Q: What does PBE0 give for barium zinc fluoride (Cmc2_1)?
A: The volume is 15.2 Å³/atom.
Experiment gives it a volume of 14.79 Å³/atom (10 K, diffraction).

Task: estimate the r2SCAN+rVV10 result for Ti2Ta3C4S (P-3m1).
Answer: density 9.76 g/cm³, energy above competing phases 75 meV/atom, cohesive energy 7.82 eV/atom and states at Fermi level 0.24 per eV per atom